DFT results

NaBa3Ge4 [Pmm2]; r²SCAN; density: 4.77 g/cm³; energy above competing phases: 44 meV/atom; cohesive energy: 3.42 eV/atom; states at Fermi level: 0.31 per eV per atom
AuO2Y [R-3m]; r²SCAN; volume: 16 Å³/atom
CaPd2Bi2 [P4/nmm]; r²SCAN, intrinsic part, bands filled at 300 K; spin Hall conductivity in r2SCAN: 287 ħ/e S/cm; spin Hall conductivity in r2SCAN with the spin along its own flow: 301 ħ/e S/cm
AgNaS4Y2 [Imma]; HSE06; calculated least direct gap: 3.22 eV
scheelite-type AsLuO4; r²SCAN, averaged at 300 K; mean hole mass: 3.38 mₑ
Li4Si3Zn5 [P-6m2]; r²SCAN+rVV10, from the optical spectrum; plasma energy of the free electrons: 5.24 eV
Be6Rh4Sc [P-6m2]; r²SCAN; formation energy: -0.4 eV/atom
Cd2MgSr2 [Immm]; r²SCAN; formation energy: -0.3 eV/atom
La2SiO4Te [Pbcm]; DD-r²SCANH with spin-orbit coupling; excess of the least direct gap over the band gap by DD-r2SCANH: 0.03 eV
GePtS [Pca21]; r²SCAN with independent particles and HSE06's gap; limiting solar efficiency of a film 50 nm thick: 12.3 %
V2ZnC [R-3m]; phonons alone in r²SCAN, at 300 K; mean free path of electrons at 300 K in r2SCAN: 5.5 nm
B2CU [R-3m], wavelength: 633, thickness: 10; r²SCAN; yellowness b*: 3; chroma C*: 3; share of sunlight that a flat surface absorbs: 50 %; transmittance of daylight through a film 10 nm thick: 31 %; width of the hyperbolic range of photon energy: 0.00 eV; contrast of the reflectance between polarisations at 633 nm: 9 points
RbBr2Cl [Pnma]; r²SCAN+rVV10; magnetic moment: 0.0 μB/atom
ZrSiPo [P4/nmm]; phonons alone in PBEsol, at 300 K; mean free path of electrons at 300 K: 11.9 nm
BaO3Sb [Pm-3m]; r²SCAN; volume: 15 Å³/atom
P2Ti [Pnma]; r²SCAN; density: 4.28 g/cm³; cohesive energy: 4.70 eV/atom; states at Fermi level: 0.20 per eV per atom [lab value: P2Ti (phase not stated): density = 4.272 g/cm³ (X-ray)]
ZrVO3(PO4) [R-3]; r²SCAN; magnetic moment: 0.0 μB/atom
BeICl [Pbam]; r²SCAN+rVV10; magnetic moment: 0.0 μB/atom
BiCl2CuS [Cmc21]; HSE06; volume: 23 Å³/atom [lab value: BiCl2CuS (Cmcm): volume = 21.81 Å³/atom (diffraction)]
ordered K0.25Na0.75AlSiO4 [I-4]; r²SCAN; volume: 14 Å³/atom [lab value: K0.25Na0.75AlSiO4 (P63): volume = 13.02 Å³/atom (diffraction)]
AsBiF6 [R3]; vdW-DF-cx; density: 4.54 g/cm³; energy above competing phases: 106 meV/atom
IIn [Cmcm]; HSE06; calculated least direct gap: 1.81 eV
H6PbRuSr [F-43m]; r²SCAN; magnetic moment: 0.0 μB/atom
Bi3TeCl7 [P3m1]; HSE06 with spin-orbit coupling; spin splitting at the conduction edge in HSE06: 0.000 meV; band gap with spin-orbit coupling in HSE06: 2.10 eV; spin splitting at the valence edge in HSE06: 222 meV; Rashba coefficient of the conduction edge in HSE06: 0.00 eV Å; excess of the least direct gap over the band gap with spin-orbit coupling in HSE06: 0.41 eV; valley splitting of the valence edge in HSE06: 222 meV